Computed values

ordered MgSn0.5Ge0.5O3 (space group R3, #146), sheared by +6.75% between the [1-100] and [0001] axes / LAK / theoretical Eg 4.40 eV
ordered Sn0.5Ge0.5O2 (space group Cmmm, #65), uniaxial [100] strain of +0.5% / WC / theoretical direct gap Eg,dir 0.492 eV
LaYNi2Se6 (space group P4/mmm, #123) / PET-MAD-S 1.6 (machine-learned potential) / elastic stiffness constant C11 -183.2 GPa / elastic stiffness constant C12 384.6 GPa / elastic stiffness constant C13 63.13 GPa / elastic stiffness constant C33 109.2 GPa / elastic stiffness constant C44 -107.9 GPa
KLi2PS4 (space group I-42m, #121) / PBE / mh* (harmonic average over directions) 2.363 m_0 / Hill shear modulus 16.09 GPa / VRH-averaged elastic modulus E 40.65 GPa / elastic stiffness constant C11 55.03 GPa / elastic stiffness constant C12 24.97 GPa
Ca3Au8 (space group Im-3m, #229), pressurized to 4.5 GPa / MACE-MPA-0 (machine-learned potential) / average volume per atom 21.5 Å3/atom
TiPtS2Se2 (space group P2/m) / PBE+D3(BJ) / average volume per atom 19.7 Å3/atom
K2NiV2O7 (space group P2) / PBE+U / magnetization M 0.17 Bohr magnetons per atom
In4PSb3 (space group P-4m2) / r2SCAN (remark: doubtful: the gap is so narrow that the bands may be crossed or inverted) / theoretical direct gap Eg,dir 0.029 eV
BaTiS3 (space group R3m) / PBE / lowest zone-center optical phonon frequency (negative if imaginary) 70.92 cm-1
MgCr2O4 (space group I41/amd, #141), biaxially strained by +2% in the (001) plane / mBJ / mh* (harmonic average over directions) 2.529 m_0 / max. atomic spin moment ms 2.740 μB [measured: unstrained MgCr2O4 (I41/amd): ordered moment = 1.94 μB (for Cr, neutron diffraction)]
Sc2GaN3 (space group P-3m1), +1% biaxial strain in the (0001) plane / PBE (remark: without LO-TO splitting) / highest Γ-point phonon frequency 620 cm-1
ordered Ga0.5Al0.5P (space group P-4m2, #115) / CHGNet 0.3.0 (machine-learned potential) / bulk modulus B 74 GPa
ordered In0.875Ga0.125Te0.125Se0.875 (space group P3m1, #156), sheared by +1.5% between the [11-20] and [1-100] axes / HSE06@PBE / theoretical direct gap Eg,dir 0.633 eV
Pt10PbSnSi2 (space group Pmmm) / PET-OMAD-S (machine-learned potential) / lowest zone-center optical phonon frequency (negative if imaginary) 55.27 cm-1
SnSiO4 (space group F-43m) / PBE+U / lowest zone-center optical phonon frequency (negative if imaginary) -122.8 cm-1
CuCd2Zn3O6 (space group P3m1, #156) / PET-OMat-S (machine-learned potential) / elastic stiffness constant C44 24.26 GPa / ν (Hill average) 0.384 / longitudinal wave velocity of the polycrystalline aggregate 5.014 km/s / transverse wave speed cT in a polycrystalline solid 2.176 km/s / Debye temperature derived from elastic moduli 305.7 K
CoCu3 (space group Pmmm, #47) / PET-OMat-S (machine-learned potential) / E_f 0.13 eV per atom
GaP, uniaxial [110] strain of +2% / GFN1-xTB (tight binding) / strain energy per atom 2.781 meV/atom / longitudinal stress in uniaxial tension (+) or compression (−) 1.954 GPa
monoclinic HfO2 (space group P21/c, #14) / PW91+U / theoretical Eg 3.99 eV [measured: band gap = 5.8 eV (monoclinic)]
HfCoPdSi2 (space group I-4m2, #119) / PBE / average volume per atom 14.7 Å3/atom
Sr2HfSnO6 (space group I4/m, #87) / PBE / CBM effective mass 0.40 m_0
MgTe (space group F-43m, #216) / r2SCAN / Hill shear modulus 13.62 GPa / VRH-averaged elastic modulus E 36.49 GPa / ΔE relative to the WZ phase 1.00 meV/atom
ordered CdSe0.25Te0.75 (space group P3m1, #156), biaxially strained by +1% in the (0001) plane / PBE+D3(BJ) / theoretical Eg 0.34 eV
ordered W0.5Mo0.5SeTe (space group P3m1, #156), pressurized to 1.5 GPa / PBE+D3(BJ) / average volume per atom 21.3 Å3/atom
MgI2, nanosheet, uniaxial strain εyy = -1.6%, y in-plane and ⊥ shortest lattice vector / HSE06@PBE / theoretical direct gap Eg,dir 5.058 eV
ordered BaHg0.5Zn0.5O2 (space group P4/mmm, #123), (001) biaxial strain, ε∥ = +2%, ε⊥ = 0 / MACE-MPA-0 (machine-learned potential) / strain energy per atom 6.861 meV/atom / mean biaxial stress (tension positive) 2.697 GPa
ordered In0.5Sc0.5N (space group P3m1, #156) / BLYP / Hill shear modulus 50.45 GPa / VRH-averaged elastic modulus E 132.6 GPa / elastic stiffness constant C11 199.4 GPa / elastic stiffness constant C12 93.25 GPa / elastic stiffness constant C13 79.25 GPa
AuIn (space group P-3m1) / revPBE (remark: doubtful) / mean Fermi speed 8.602 10⁵ m/s
SrC2N2S2 (space group C2/c, #15), (001) biaxial strain, ε∥ = -3%, ε⊥ = 0 / optB88-vdW / theoretical Eg 3.72 eV
rock-salt ZrN (space group Fm-3m) / PBEsol / DOS within ~0.2 eV of EF 0.328 states/eV per atom / mean Fermi speed 10.39 10⁵ m/s
Ta3Nb4WC4 (space group P3m1, #156) / MACE-MPA-0 (machine-learned potential) / elastic stiffness constant C44 88.63 GPa
MoTiN2 (space group P-6m2, #187) / LDA / E_f -1.36 eV per atom